[HSE] ordered Ge₀.₆Si₀.₄ [R3̄m]: calculated E_g^dir = 1.404 eV
[HSE] Mg2Si2PSbAs2 [C2], -1.5% biaxial strain in the (001) plane: calculated E_g^dir = 1.506 eV
[HSE] AgBC₄N₄ [P4̄3m], +2.25% uniaxial strain along [111]: calculated E_g^dir = 6.079 eV
[GGA-PBEsol] CsYHgBr6 [P312], at 1 GPa: calculated E_g^dir = 1.975 eV
[M06-SX] orthorhombic MgSiN₂ [Pna2₁]: calculated E_g^dir = 6.384 eV; vs observed: MgSiN2 (Pna21): smallest direct gap = 6.35 eV (film, optical transmittance)
[DFT-LDA] Al₆P₂AsSb₃ [P3m1], +3% biaxial strain in the (11-20) plane, other dimensions held (remark: doubtful: the gap is so narrow that the bands may be crossed or inverted): calculated E_g^dir = 0.047 eV
[GGA-PBEsol] ordered Cs₀.₅K₁.₅Se [P4̄m2]: calculated E_g^dir = 1.957 eV
[HSE] AlB₂N₃ [P6₃mc], at 12 GPa: calculated E_g^dir = 6.717 eV
[M05-2X] Al₃PAs₂ [I4̄m2], +2% biaxial strain in the (001) plane: calculated E_g^dir = 4.398 eV
[DFT-LDA] ordered Cs₀.₅K₀.₅Br [R3̄m], at 3 GPa: calculated E_g^dir = 4.503 eV
[DFT-LDA] hexagonal diamond Si, -1.5% biaxial strain in the (0001) plane: calculated E_g^dir = 1.266 eV; vs observed: unstrained Si (diamond structure, Fd-3m): smallest direct gap = 3.35 eV (at Gamma point)
[r²SCAN+D3(BJ)+SOC] FrK₃Br₄ [Cmmm]: calculated E_g^dir = 4.558 eV
[HISS] ordered GaInTe₀.₅S₁.₅Se [P1]: calculated E_g^dir = 2.624 eV
[HSE] Sr₂Cu₂MgO₂Se₂ [I4/mmm]: calculated E_g^dir = 2.439 eV
[HISS] Ca₂SnO₄ [Pbam], +3% biaxial strain in the (001) plane, other dimensions held: calculated E_g^dir = 5.370 eV, energy relative to the unstrained structure = 22.05 meV/atom, mean in-plane stress (negative in compression) = 8.523 GPa; vs observed: unstrained Ca2SnO4 (Pbam): band gap = 5.05 eV
[DD-r²SCANH] LiSbO₂ [C2/c]: calculated E_g^dir = 4.651 eV